{"formula": "Gd2Co7-type Fe7Th2", "xc": "r²SCAN", "atomic volume [Å³ per atom]": 16.0, "experimental value": "Fe7Th2 (P63/mmc): volume = 16.08 Å³/atom (diffraction)"}
{"formula": "Bi2PdLa (113)", "sg": "P4/nmm", "xc": "r2SCAN+rVV10", "E_surf [J/m^2]": 0.93}
{"formula": "CaSiO3", "sg": "P21/c", "xc": "r²SCAN", "self-trapped hole level depth [eV]": 2.67, "hole self-trapping energy [eV]": 1.032}
{"formula": "Tb4Rh7Sb6", "sg": "Im-3m", "xc": "r2SCAN+rVV10", "remark": "4f moments left out", "net spin moment [μB/atom]": 0.00}
{"formula": "Ti4V3", "sg": "P21/m", "xc": "r²SCAN", "net spin moment [μB/atom]": 0.00}
{"formula": "Nd4PdO7", "sg": "P-1", "xc": "HSE06", "remark": "4f levels left out", "calculated Eg^dir [eV]": 2.78, "calculated band gap including spin-orbit coupling [eV]": 2.65}
{"formula": "AcAlO3", "sg": "Pm-3m", "xc": "rev-vdW-DF2", "formation energy per atom [eV atom⁻¹]": -3.51}
{"formula": "O1-NiO2", "sg": "P-3m1", "case": "Cu on Ni's site", "xc": "the study of a defect (r2SCAN+rVV10, against HSE06's band edges)", "defect formation energy at mid-gap under the most favorable growth conditions [eV]": 1.20}